Calculated properties

At the r2SCAN-L level, Rb3TeH [Pm-3m] shows a mean atomic volume of 34.4 Å³/atom. At the AM05 level, AgRbC2 [P4/mmm] shows a static dielectric constant ε0 of 6.2. According to PBEsol, Li2GeSe2Te [Imm2] (biaxial ε∥ = +1.5%, (001) plane) (remark: doubtful) has a static dielectric constant ε0 of 9.5. At the PBEsol level, Ga2Al3As5 [Cm] (remark: doubtful) shows a mean high-frequency relative permittivity of 10.98 and a long-wavelength index of refraction (isotropic average) of 3.313. At the PET-OMat-S (machine-learned potential) level, PdRuSc2 [Fm-3m] shows a mean atomic volume of 17.2 Å³/atom. At the r²SCAN level, wurtzite CdTe [P63mc] (+1.5% shear strain between [11-20] and [1-100]) shows a computed band gap Eg of 1.18 eV. In experiments on CdTe (P63mc), the band gap is 1.47 eV (film, UV-Vis absorption). At the PBEsol+D3(BJ) level, Zn2Be2MgTe5 [R3m] shows a computed band gap Eg of 1.73 eV. At the GFN1-xTB (tight binding) level, Ga2PAs [P3m1] shows a mean atomic volume of 23.2 Å³/atom. According to PBEsol, NiRuW2 [Pmm2] (uniaxially strained by +2% along [001], zero transverse strain) (remark: doubtful: the average over energy may be far from the value at the Fermi level itself, and can even change the other way) has a DOS within ~0.2 eV of EF of 0.938 states/eV per atom. According to WC, RbKAuAs [Amm2] (remark: doubtful) has an orientationally averaged effective hole mass (harmonic average) of 1.390 mₑ. At the mBJ level, Ag4TiTe4 [I-42m] shows a computed band gap Eg of 1.18 eV. At the PET-OMat-S (machine-learned potential) level, CoMo2Ti3 [P4/mmm] shows a single-crystal elastic constant C44 of 22.47 GPa, a Poisson's ratio (Voigt–Reuss–Hill average) of 0.412, a longitudinal sound velocity vl (polycrystalline) of 5.344 km s⁻¹, a speed of sound (shear waves, polycrystal) of 2.066 km s⁻¹ and an elastic Debye temperature θD of 283.2 K. At the HSE06 level, TbFCl2 [C2/c] shows a computed band gap Eg of 5.62 eV. According to PBEsol, TiRhAl6 [P4/mmm] has a mean atomic volume of 14.9 Å³/atom. According to r²SCAN, Ag3AlGa2Se6 [P31m] has a ΔHf of -0.47 eV atom⁻¹. According to r²SCAN, GaLuY3B3 [Cm] has a DOS within ~0.4 eV of EF of 0.602 states/eV per atom and a highest Gamma-point phonon wavenumber of the calculated cell of 644.5 cm-1.